Simulation summary

GGA-PBEsol gives TaCr2Co5 (Cmmm, No. 65) a volume of 11.2 Å³ per atom.
mBEEF predicts that MoFe2AuN (P4/mmm, No. 123) has a volume of 12.5 Å³ per atom.
r2SCAN+D3(BJ) gives MnRhO4 (P2_1, No. 4) (remark: doubtful) a volume of 11.1 Å³ per atom.
GGA-PBEsol gives Sc2Se3 (Fddd) (+1% biaxial strain in the (001) plane) a volume of 23.5 Å³ per atom.
HSE06 predicts that Nb6Cu7 (R-3m, No. 166) has a volume of 14.6 Å³ per atom.
r²SCAN gives PdNiSn4 (P4/mmm, No. 123) a volume of 21.4 Å³ per atom.
MS-B86bl gives bcc W a volume of 15.8 Å³ per atom. In the lab, it shows a volume of 15.85 Å³/atom (diffraction).
r²SCAN gives Nb2WMoO8 (Cmmm) a volume of 11.6 Å³ per atom.